First-principles data

1. Gd3Ni6Al2 (Im-3m): DFT-r2SCAN total magnetic moment per atom 2.0 μB/atom
2. inverse Heusler Fe2CoSi (F-43m): DFT-r2SCAN total magnetic moment per atom 1.3 μB/atom; vs experimental value: saturation moment per atom 1.248 μB (inverse Heusler Xa (Hg2CuTi type))
3. Co7Al12 (P-1): DFT-r2SCAN total magnetic moment per atom 0.0 μB/atom
4. K2MgCrF6 (I4/mmm): r2SCAN+U total magnetic moment per atom 0.4 μB/atom
5. ScMnCu4Ga2 (P4/mmm): DFT-r2SCAN total magnetic moment per atom 0.5 μB/atom
6. Cu3Mo4O12 (R-3): r2SCAN+U total magnetic moment per atom 0.2 μB/atom
7. Au(AsF6)2 (P-1): r2SCAN+rVV10 total magnetic moment per atom 0.0 μB/atom
8. RbTlWCl6 (P-31c): r2SCAN+U+rVV10 total magnetic moment per atom 0.0 μB/atom